* MgLi2SnTe4 (I-4), at 2 GPa: HSE06 atomic volume 30.7 Å³ per atom
* GeSH2 (Cm): rev-vdW-DF2 atomic volume 19.6 Å³ per atom
* Mg3Nb2O8 (#12), under uniaxial strain of -1.5% in the [001] direction: MACE-MPA-0 (machine-learned potential) atomic volume 12.3 Å³ per atom
* Cu2O (Pn-3m): rSCAN atomic volume 12.8 Å³ per atom [measured: volume 12.96 Å³/atom (diffraction)]
* C3Ge2Si (#44): GFN1-xTB (tight binding) atomic volume 12.4 Å³ per atom
* LaPdIn3 (#107): PBEsol atomic volume 24.2 Å³ per atom
* Li3NbSe2Te2 (#35): HISS atomic volume 33.8 Å³ per atom
* Sr2Cd2SiGe (#99): PBEsol atomic volume 25.1 Å³ per atom